Computed values

1. C10H2CuF12O4 (P-1), at 4 GPa: optPBE-vdW highest spin moment of any atom 0.567 Bohr magnetons
2. In2SeS (R3m): PET-OMat-S+D3(BJ) (machine-learned potential) minimum optical phonon frequency ω_min at the Γ point (imaginary modes negative) 37.03 1/cm
3. La2CrCo3P4 (P-4m2): MACE-MPA-0 (machine-learned potential) V/N 15.6 Å3/atom
4. ZnTiBr6 (R-3): MS-B86bl calculated bandgap 1.36 eV
5. CaRuO3 (P63/mmc): SevenNet-l3i5 (machine-learned potential) V/N 12.3 Å3/atom [observed: CaRuO3 (Pnma): volume 11.29 Å³/atom (diffraction)]
6. Nb3WFe2 (P4/mmm), spins ferromagnetic: HSE DOS within ~0.4 eV of EF 0.561 states/eV per atom, spin polarization near the Fermi level 20.38 %, highest spin moment of any atom 2.748 Bohr magnetons
7. CSe2 (Cmce), 4 GPa: HISS me* 0.59 m0
8. Ba2SBr2 (R-3m): rev-vdW-DF2 harmonic mean of the directional hole effective masses 1.112 m0, modulus of rigidity (Hill average) 8.78 GPa, aggregate Young's modulus Y (VRH) 22.68 GPa, elastic stiffness constant C11 41.71 GPa, elastic stiffness constant C12 13.94 GPa
9. Sb4S2TeSeCl4 (Cm): DFT-LDA calculated bandgap 1.07 eV
10. TiPd7 (Fm-3m), at 3 GPa: HSE DOS within ~0.2 eV of EF 0.458 states/eV per atom
11. In4Co (Ibam), on the lattice of Mg4Co: HSE calculated bandgap 0.00 eV
12. LiCdInSe3 (Cm), (010)-plane biaxial strain: +3%: HSE calculated bandgap 1.84 eV
13. MgGa2Te4 (I422), 2 GPa: DFT-LDA DOS within ~0.2 eV of EF 0.110 states/eV per atom
14. Ga2SeS (Cm), uniaxially strained by -1% along [100]: HSE06+D3 calculated smallest direct gap 2.671 eV, strain energy per atom 0.512 meV atom⁻¹, σ_uniaxial (tensile > 0) -0.707 GPa
15. Na2LiMnH6 (P-3m1): DFT-LDA bulk elastic modulus 21 GPa
16. SmScP2 (R-3m): GGA-PBEsol net magnetization 1.29 μB per atom
17. NaNCO (R3m), (0001)-plane biaxial strain: +1.2%: DFT-LDA me* 0.62 m0
18. Cs3SO4H (P-43m): MGGAC harmonic mean of the directional hole effective masses 0.670 m0
19. La2IrIn8 (P4/mmm), uniaxially strained by -2% along [110]: PET-MAD-S 1.6 (machine-learned potential) strain energy per atom 2.887 meV atom⁻¹, σ_uniaxial (tensile > 0) -1.864 GPa
20. Cu3BiO4 (P63/mmc): r2SCAN+D3(BJ) (remark: doubtful) heat of formation -0.63 eV/atom
21. InAl2P3 (C2/m), at 0.5 GPa: HSE calculated smallest direct gap 1.312 eV
22. Ru3Al5 (C2/m): PET-OMat-S (machine-learned potential) modulus of rigidity (Hill average) 73.59 GPa, aggregate Young's modulus Y (VRH) 192.5 GPa, Hill-averaged Poisson ratio 0.308, longitudinal acoustic velocity (polycrystalline average) 6.401 km/s, aggregate shear-wave velocity VS 3.370 km/s, elastic Debye temperature θD 465.1 K
23. BaPbGa4O8 (Pm): SevenNet-l3i5 (machine-learned potential) minimum optical phonon frequency ω_min at the Γ point (imaginary modes negative) 40.45 1/cm
24. Hf7Te (Fm-3m): r²SCAN (remark: doubtful) average nearest-neighbor distance 3.132 angstrom, a 8.858 angstrom, avg. NN distance at the Hf site (12 neighbors) 3.132 angstrom
25. Cd2HgO3 (Imm2): r²SCAN V/N 17.0 Å3/atom
26. CH4N2Se (P21/c): mTASK calculated bandgap 5.71 eV
27. Ni4CoSn (C2/m): v2-sregTM net magnetization 0.45 μB per atom
28. Sr2CoTaO6 (Fm-3m): r²SCAN median ħω of optical transitions 6.163 eV
29. Ta3VC2P2 (P-3m1): PET-MAD-S 1.6 (machine-learned potential) bulk elastic modulus 211 GPa
30. Gd2CN2O2 (P-3m1), (0001)-plane biaxial strain: -1.6%: HSE highest spin moment of any atom 6.843 Bohr magnetons
31. MgGa2SnO6 (P-3m1): HSE06+D3 photon energy at which the absorption coefficient reaches 10 μm⁻¹ 5.737 eV, reflectivity R(λ = 589 nm) 8.353 %, refractive index n (λ = 589 nm) 1.813, optical extinction coefficient at a wavelength of 589 nm 0.004, refractive index n (λ = 193 nm) 1.995, optical extinction coefficient at a wavelength of 193 nm 0.291
32. W5Al2C3 (R-3m): SevenNet-l3i5 (machine-learned potential) modulus of rigidity (Hill average) 55.99 GPa, aggregate Young's modulus Y (VRH) 156.1 GPa, elastic stiffness constant C11 300.3 GPa, elastic stiffness constant C12 199.9 GPa, elastic stiffness constant C13 212.1 GPa, elastic stiffness constant C33 364.1 GPa